rhombohedral ScSb2Te2 in R-3m, no. 166 / r²SCAN+rVV10 / V/N: 30.4 Å3/atom
monoclinic IrRuSiP(100) in P2_1/c, no. 14 / r2SCAN meta-GGA / work function Φ: 5.39 eV
eulytine-type Bi4Ge3O12 / HSE06 hybrid DFT / computed E_gap: 4.99 eV; vs measured: band gap 4.1 eV (eulytite, 298 K, approximate value)
triclinic BeMg20Se21 in P1, no. 1 / HSEsol / crystal density: 3.36 g/cm3
rhombohedral MgBa3O4 in R-3c, no. 167 / r2SCAN meta-GGA / E_form: -2.68 eV atom⁻¹
Ba2ZrSe4 in I4/mmm / vdW-DF3-opt2 / V/N: 31.0 Å3/atom
tetragonal PbIF(100) in P4/nmm, no. 129, atoms: as cut, against: water / r²SCAN+rVV10 / ionization potential (semilocal DFT): 5.64 eV / electron affinity at the semilocal level: 3.50 eV
Mn2Si(P2O7)2 in C2/c / r²SCAN+U / net magnetization: 0.00 μB per atom
Zr3Zn in Pm-3n / r2SCAN meta-GGA / crystal density: 6.82 g/cm3 / decomposition energy ΔEd (compound minus competing phases): 37 meV/atom / atomisation energy per atom: 4.76 eV atom⁻¹ / DOS at the Fermi level: 0.93 per eV per atom
hexagonal CdMg2As2 in P6_3mc, no. 186 / r2SCAN meta-GGA / crystal density: 4.23 g/cm3 / decomposition energy ΔEd (compound minus competing phases): 32 meV/atom / atomisation energy per atom: 2.60 eV atom⁻¹
VP2O7 in C2/c / r²SCAN+U / V/N: 12.1 Å3/atom; vs measured: volume 12.21 Å³/atom (diffraction)
monoclinic NpTe3 in P2_1/m, no. 11 / r²SCAN+rVV10 / maximum on-site magnetic moment: 3.42 μB / volume magnetization μ0M: 0.00 T / magnetic energy difference ΔE = E_other − EFM (lowest-energy other order): -3 meV per magnetic atom
monoclinic ZrPtBa3Se4S2 in Cc, no. 9, K(Ba) / the study of a defect (r²SCAN, against HSE06's band edges, with one trapped carrier's self-interaction removed) / mid-gap defect formation energy in the most favourable chemical-potential limit: 0.31 eV
tetragonal In2Nd2BaO7 in P4_2/mnm, no. 136 / HSE06 hybrid DFT (remark: 4f moments left out) / net magnetization: 0.00 μB per atom
YCu2ScTe4 in P3m1 / HSE06 hybrid DFT / V/N: 27.4 Å3/atom
TaNi12CuZn2 in I4/mmm, (110) surface / r2SCAN meta-GGA / E_surf: 2.32 J/m2
hexagonal TaLu2C2Sb in P6_3/mmc, no. 194 / r2SCAN meta-GGA / crystal density: 11.52 g/cm3 / decomposition energy ΔEd (compound minus competing phases): 115 meV/atom / atomisation energy per atom: 6.52 eV atom⁻¹ / DOS at the Fermi level: 0.32 per eV per atom
K8Sc9Zr18O18N18 in Cm / r2SCAN meta-GGA / V/N: 13.1 Å3/atom
monoclinic SnZn2MgPN5(101) in P2_1, no. 4 / r²SCAN+rVV10 (remark: may be polar) / E_surf: 1.78 J/m2
rhombohedral SnS in R3, no. 146 / r²SCAN+rVV10 / computed Eg (direct): 1.15 eV; vs measured: SnS (alpha-SnS, orthorhombic Pnma): smallest direct gap 1.3 eV (single crystal, 300 K, spectroscopic ellipsometry)
GaSnTaO6 in P42nm / r2SCAN meta-GGA / computed E_gap: 2.76 eV
HfZr3Pd2 in P4mm / r2SCAN meta-GGA / crystal density: 9.29 g/cm3 / decomposition energy ΔEd (compound minus competing phases): 0 meV/atom / atomisation energy per atom: 5.77 eV atom⁻¹ / DOS at the Fermi level: 0.60 per eV per atom
ScTi5N3 in C2/m, (010) surface / DFT (PBEsol) / E_surf: 2.00 J/m2
Sc6WN8 in Fm-3m, (111) surface / r2SCAN meta-GGA / E_surf: 2.35 J/m2
Sr2CaAs4 in Fdd2 / r²SCAN+rVV10 / V/N: 27.1 Å3/atom
Bi6MoO9Cl6 in C2/m, (001) surface / r²SCAN+rVV10 / electron affinity at the semilocal level: 6.95 eV / ionization potential (semilocal DFT): 8.33 eV
orthorhombic MoNb2Ag2O8F2 in Aem2, no. 39 / HSE06 hybrid DFT / computed E_gap: 2.62 eV
Ti3BeGe4Sb2 in Cmcm / r2SCAN meta-GGA / crystal density: 6.56 g/cm3 / decomposition energy ΔEd (compound minus competing phases): 181 meV/atom / atomisation energy per atom: 4.08 eV atom⁻¹ / DOS at the Fermi level: 0.41 per eV per atom
orthorhombic Ca8O9 in Immm, no. 71 / HSE06 hybrid DFT / computed E_gap: 5.18 eV
NiAs-type RhTe(20-21) / r2SCAN meta-GGA / work function Φ: 4.75 eV
cubic Al6Ca4S13 in I-43m, no. 217 / HSE06 hybrid DFT / computed Eg (direct): 4.44 eV
tetragonal Pd3Fe in P4/mmm, no. 123 / r2SCAN meta-GGA (remark: the magnetic order is undecided) / maximum on-site magnetic moment: 3.36 μB / volume magnetization μ0M: 0.00 T / absolute spin polarisation at the Fermi level: 0.00 % / magnetic energy difference ΔE = E_other − EFM (lowest-energy other order): -1 meV per magnetic atom; vs measured: Pd3Fe (Pm-3m): saturation moment per atom 1.147 μB (experimental moment per unit cell); Pd3Fe (ordered, Pm-3m): ordered moment 3.1 μB (for Fe)